We ran DFT (PBE) on NbSiCSn in Pmm2 and found that its DOS within ~0.2 eV of E_F is 0.620 states/eV per atom and its mean Fermi speed is 3.378 10⁵ m/s.
When CsCl-type cesium auride is calculated with PBE+SOC, the effective mass of electrons is 0.27 m₀.
We ran PBEsol+SOC on TiMo in Cmmm and found that its DOS within ~0.2 eV of E_F is 1.071 states/eV per atom and its mean Fermi speed is 4.842 10⁵ m/s.
We ran MACE-MPA-0 (machine-learned potential) on KLiNb2S6 in R32 and found that its mean atomic volume is 21.6 Å³ per atom.
When SnGeSe2 in R-3m is calculated with SevenNet-l3i5 (machine-learned potential), the formation enthalpy is -0.32 eV/atom.
When strontium disilicide (SrSi₂) in R3̄m is calculated with MACE-MPA-0 (machine-learned potential) (remark: without LO-TO splitting), the ω_max(Γ) is 380 cm⁻¹.
When YInSc₈Ga₂N₁₂ in C2/m is calculated with HSE03, the computed min. direct gap is 1.400 eV.
We ran DFT (PBE) on ordered NaTa₀.₅Nb₀.₅O₃ in Pmm2 (remark: doubtful: it includes the strain energy of another functional's geometry) and found that its E − E(Pm) is 0.79 meV per atom.
When PtNi₃Al₄ in Cmmm is calculated with r2SCAN meta-GGA, the computed band gap is 0.00 eV.
We ran r2SCAN meta-GGA on LiGaMo2O8 in P-1 (-3.6% biaxial strain in the (010) plane) (remark: doubtful: two programs disagree under PBEsol) and found that its unit-cell parameter b is 7.254 Å, its unit cell dimension c is 7.020 Å and its ε_zz (z normal to the (010) plane) is 3.156 %. Experimentally, LiGaMo2O8 (P-1) has a = 6.723, b = 7.098, c = 7.258 Å (single crystal, 293 K, single-crystal diffraction, on the paper's own axes).
When GaAlNAs in Pmm2 (on the lattice of GaAlNP) is calculated with WC, the computed band gap is 0.00 eV.
When Zr₂AlS₃ in P3̄m1 (at 0.5 GPa) is calculated with DFT (PBEsol), the DOS within ~0.2 eV of E_F is 0.332 states/eV per atom.
We ran PBE0 on ordered CuIn₀.₅Ga₀.₅Te₂ in I4̄ (-1.5% uniaxial strain along [001]) and found that its computed min. direct gap is 1.797 eV. Experiment gives CuIn0.5Ga0.5Te2 (alloy, I-42d) a band gap of 1.27 eV (film, optical absorption).
We ran SCAN on ordered In₀.₂₅Sc₀.₂₅Al₀.₅N in Pmm2 and found that its computed min. direct gap is 1.550 eV.
When a sheet of HfSSe is calculated with rSCAN (remark: doubtful), the ionization energy is 6.01 eV.
We ran PBE+U on EuCu₁₀P₄ in C2/m and found that its formation enthalpy is -0.25 eV/atom.